{"compound": "tetragonal Mg₄S₂SeTe", "space_group": "#115", "method": "PBEsol", "calculated band gap Eg [eV]": 1.55}
{"compound": "Mg2Hg4S4TeSe", "space_group": "Cm", "method": "HSE06", "calculated band gap Eg [eV]": 1.23}
{"compound": "orthorhombic BaLiCuO₂", "space_group": "#74", "system": "1 + 1 superlattice", "method": "Hartree-Fock", "calculated band gap Eg [eV]": 10.99}
{"compound": "rock-salt HgTe", "space_group": "Fm-3m", "expt.": "HgTe (F-43m): band gap 0 eV (a semimetal, at an unstated temperature)", "method": "HSE06", "calculated band gap Eg [eV]": 0.00}
{"compound": "Ta2NiIrP2", "space_group": "Pmn21", "system": "2 + 2 superlattice", "method": "v2-sregTM", "calculated band gap Eg [eV]": 0.00}
{"compound": "CuAl2-type Ta₂Ni", "space_group": "#140", "expt.": "band gap 0 eV (C16, a metal, no gap)", "method": "r2SCAN", "calculated band gap Eg [eV]": 0.00}
{"compound": "Ta2VFe", "space_group": "P4/mmm", "method": "r2SCAN", "remark": "doubtful", "calculated band gap Eg [eV]": 0.00}
{"compound": "rhombohedral TaNb", "space_group": "#166", "method": "r2SCAN+SOC", "calculated band gap Eg [eV]": 0.00}
{"compound": "tetragonal TiTaCu", "space_group": "#129", "method": "r2SCAN+SOC", "calculated band gap Eg [eV]": 0.00}
{"compound": "rutile WO2", "space_group": "P42/mnm", "method": "HSE06", "calculated band gap Eg [eV]": 0.00}
{"compound": "VS2", "space_group": "P-3m1", "method": "HSE06+D3(BJ)", "calculated band gap Eg [eV]": 0.00}
{"compound": "tetragonal MoWCoNi", "space_group": "#123", "system": "2 + 2 superlattice", "method": "LDA", "calculated band gap Eg [eV]": 0.00}